NH4NaNi3(P2O7)2·2H2O (C2/c): theory against experiment

Volume: calculated: r²SCAN+U 10 Å³/atom | lab: 9.92 Å³/atom (diffraction)